Compound, Symmetry, Functional, Result, experiment
scheelite-type zirconium germanate, -, vdW-DF-cx, bulk modulus 222 GPa, bulk modulus 238 GPa
rock salt silver chloride, "Fm3̄m, No. 225", AM05, G (polycrystalline average) 7.29 GPa; isotropic Young's modulus 20.9 GPa; Poisson coefficient ν in the isotropic approximation 0.431; c11 64.7 GPa; c12 42.8 GPa; c13 42.8 GPa, "shear modulus 7.1 GPa, Young's modulus 20 GPa, Poisson's ratio 0.41 (cerargyrite), C11 75.85 GPa (single crystal, 20 K, ultrasonic), C12 36.2 GPa (NaCl type, single crystal, 298 K)"